Simulation summary

Within HSE06, a neutral Mo vacancy in WMoSe4 (P-6m2) (24-atom cell) is found to have a calculated width of the largest electronic gap close to EF of 0.454 eV and a calculated E_LUMO − E_HOMO of 0.135 eV. In the lab, Mo0.5W0.5Se2 (monolayer, P63/mmc) shows an optical gap of 1.57 eV (monolayer, 300 K, photoluminescence).